Simulation summary

Cs₃(SeO₄)₂ [C2]
functional: hybrid DFT (HSE06)
calculated Eg^dir: 2.16 eV

La(SeO₄)Cl [C2/m]
functional: hybrid DFT (HSE06)
calculated Eg^dir: 4.98 eV
calculated Eg (with SOC): 4.96 eV

RbZn2MnCl8 [P-1]
functional: r2SCAN+U+rVV10
calculated Eg^dir: 0.39 eV

Cr₂AsN [Pmmn]
functional: hybrid DFT (HSE06)
calculated Eg^dir: 0.24 eV

C16H24B2P2 [P-1]
functional: hybrid DFT (HSE06)
calculated Eg^dir: 5.04 eV
calculated Eg (with SOC): 5.00 eV

CsYGeI₆ [P312]
functional: hybrid DFT (HSE06)
calculated Eg^dir: 3.78 eV
calculated Eg (with SOC): 3.58 eV
calculated Eg^dir (with SOC): 3.58 eV

K3Ce3ZrS8 [R-3m]
functional: hybrid DFT (HSE06)
calculated Eg^dir: 2.61 eV

Cd2SbBr [I-42d]
functional: r2SCAN+rVV10
calculated Eg^dir: 0.93 eV
calculated Eg (with SOC): 0.79 eV

MgTiNi₂Bi₂ [I4̄2d]
functional: hybrid DFT (HSE06)
calculated Eg^dir: 0.47 eV
calculated Eg (with SOC): 0.43 eV
calculated Eg^dir (with SOC): 0.47 eV

C14H15NOS [Pc]
functional: hybrid DFT (HSE06)
calculated Eg^dir: 4.49 eV
calculated Eg (with SOC): 4.49 eV

Li₂Cr₃WO₈ [Cc]
functional: hybrid DFT (HSE06)
calculated Eg^dir: 1.54 eV

LaAgGeTe₃ [P2₁/m]
functional: hybrid DFT (HSE06)
calculated Eg^dir: 1.62 eV
calculated Eg (with SOC): 1.30 eV
calculated Eg^dir (with SOC): 1.46 eV

RbPdCr₂O₈ [P3̄]
functional: hybrid DFT (HSE06)
calculated Eg^dir: 1.79 eV

YbTaO4 [P2/c]
functional: hybrid DFT (HSE06)
calculated Eg^dir: 4.61 eV

Ca₂OBrF [C2/m]
functional: hybrid DFT (HSE06)
calculated Eg^dir: 5.26 eV
calculated Eg (with SOC): 5.16 eV

BeInAlS₄ [I4̄]
functional: hybrid DFT (HSE06)
calculated Eg^dir: 3.43 eV
calculated Eg (with SOC): 3.43 eV

RbCoPu2S4 [Cmcm]
functional: hybrid DFT (HSE06)
calculated Eg^dir: 0.70 eV

Np2NCl3 [C2/m]
functional: hybrid DFT (HSE06)
calculated Eg^dir: 1.69 eV

La₂HgS₄ [C2/m]
functional: hybrid DFT (HSE06)
calculated Eg^dir: 3.08 eV
calculated Eg (with SOC): 3.08 eV
calculated Eg^dir (with SOC): 3.08 eV

K₃Pr₂HoSe₆ [C2/m]
functional: hybrid DFT (HSE06)
remark: 4f levels left out
calculated Eg^dir: 3.09 eV

Ba₃Ru₂TaO₉ [P6₃/mmc]
functional: hybrid DFT (HSE06)
calculated Eg^dir: 1.24 eV

Ag₂GeS₃ [P2₁/c]
functional: hybrid DFT (HSE06)
calculated Eg^dir: 2.22 eV
calculated Eg (with SOC): 2.00 eV
experiment: Ag2GeS3 (Cmc21): smallest direct gap 2.13 eV (powder, UV-vis diffuse reflectance), optical gap 2.04 eV (extrapolated as for an indirect gap, at an unstated temperature, by diffuse reflectance, on a polycrystalline sample)

Cs₂LiInF₆ [Fm3̄m]
functional: hybrid DFT (HSE06)
calculated Eg^dir: 7.73 eV
calculated Eg (with SOC): 7.64 eV

Mg₂Mn(PO₄)₂ [P2₁/c]
functional: hybrid DFT (HSE06)
calculated Eg^dir: 5.20 eV